Simulation summary

According to PBEsol, I3PbRb in R-3c has a volume of 46.0 Å³/atom.
According to HSE06, ordered Ba3Hf0.5Zr1.5O7 in Amm2 has a calculated band gap of 4.76 eV.
According to AM05, rock-salt InP has a volume of 20.7 Å³/atom. When InP (F-43m) is measured, the volume is 25.41 Å³/atom (diffraction).
According to PET-OMat-S (machine-learned potential), scheelite-type KO4Tc (+1.6% biaxial strain in (001), no Poisson relaxation) has an energy relative to the unstrained cell of 1.205 meV/atom and a mean in-plane stress, positive in tension of 0.634 GPa.
According to r²SCAN, AlS2 in P-1 (remark: doubtful: it includes the strain energy of another functional's geometry) has an energy of formation of -0.94 eV/atom.
At the WC level, 1T-PdSe2 in P-3m1 (uniaxial [0001] strain of -2.4%) shows a density of states within about 0.2 eV of the Fermi level of 0.411 states/eV per atom and a mean Fermi velocity of 5.318 10⁵ m/s.
According to r²SCAN, ordered Zr1.5Ti0.5NbGe2 in Amm2 has a density of states within about 0.2 eV of the Fermi level of 0.442 states/eV per atom.
According to PBEsol+DMFT, Ni5Co2SiGe3 in P3m1 has a largest lasting moment of a d shell in the paramagnet of 0.254 μB, a largest instantaneous moment of a d shell of 1.427 μB and a mass enhancement of the quasiparticles of 1.405.
According to r²SCAN, ordered Ba1.5Sr0.5NiBiO6 in P-4m2 has a lattice constant a of 5.752 Å, a lattice constant c of 8.127 Å, a density of 7.576 g/cm³ and a mean distance to the nearest neighbour of 2.137 Å.
At the PBEsol level, Cl4CsIn2Tl in P2/m shows a volume of 33.5 Å³/atom.
At the PBEsol level, MgMn4Se2Te3 in I-4m2 shows an energy of formation of -0.17 eV/atom.
At the WC level, SrCuCrS3 in P21/m (spins 90° spiral) shows a largest spin moment on one atom of 2.531 μB and an energy relative to the parallel start of 40.49 meV per Cr atom.